[PET-MAD-S 1.6 (machine-learned potential)] gallium phosphide (GaP), +4.5% shear strain between [110] and [001] (remark: without LO-TO splitting): highest Γ-point phonon frequency = 361 1/cm; vs experimental value: unstrained GaP (zinc blende, F-43m): highest zone-centre phonon 367 cm⁻¹ (Raman spectroscopy)
[PBE0@PBE] Mg2CdPbO4 in P4mm: theoretical band gap = 2.1 eV
[rigid-ion Morse (force field)] monoclinic ordered Mg0.5Zn0.5O in Cm, #8, -0.75% biaxial strain in the (001) plane: E_strain = 0.642 meV/atom, average in-plane normal stress (+ tensile, − compressive) = -1.167 GPa
[PET-OMat-S (machine-learned potential)] tetragonal Pb2TiRuO6 in P4/mmm, #123: bulk elastic modulus = 167 GPa
[HSE06@PBE] defect chalcopyrite cadmium gallium selenide: theoretical band gap = 2.1 eV; vs experimental value: band gap 2.43 eV (defect chalcopyrite, 298 K)
[Tersoff (force field)] rhombohedral ordered Si0.5Ge0.5 in R-3m, #166, -1% biaxial strain in the (0001) plane: V/N = 21 Å³ per atom
[GGA-PBEsol] TaNbC2 in P-3m1: softest optical mode frequency at q = 0 (negative if unstable) = 81.83 1/cm
[GGA-PBE] tetragonal MgNiH2 in P4/mmm, #123, +2% biaxial strain in the (001) plane: theoretical band gap = 0.0 eV